Calculated properties

- TaNb7Mn16Sn8 (space group Pmm2): r²SCAN bulk modulus K 91 GPa
- monoclinic Sr$_{2}$LaSbO$_{6}$ (space group P2$_{1}$/c): r²SCAN bulk modulus K 130 GPa
- monoclinic Cu$_{4}$PdAl$_{5}$O$_{10}$ (space group C2/m): r²SCAN bulk modulus K 191 GPa
- SrPb3Fe4O4(BO3)4 (space group Pm): r²SCAN+U+rVV10 bulk modulus K 103 GPa
- V3CoNi2Si3 (space group Amm2): r²SCAN bulk modulus K 193 GPa
- orthorhombic CoPtSi (space group Pnma): r²SCAN bulk modulus K 209 GPa
- Co3MnO4 (space group Pmn21): r²SCAN+U bulk modulus K 137 GPa
- hexagonal Nb$_{6}$Mn$_{6}$BeSi$_{5}$ (space group P$\bar{6}$2m): r²SCAN bulk modulus K 163 GPa
- MoN9 (space group I4/m): r²SCAN bulk modulus K 16 GPa
- R-phase BiFeO$_{3}$: r²SCAN+rVV10 bulk modulus K 122 GPa; vs measured: bulk modulus = 100 GPa (powder, synchrotron XRD in a diamond anvil cell at room temperature)
- tetragonal Ti$_{5}$Co$_{2}$AlC$_{5}$ (space group P4/mmm): PBEsol bulk modulus K 235 GPa
- Ti6Se7S2 (space group R-3): r²SCAN bulk modulus K 34 GPa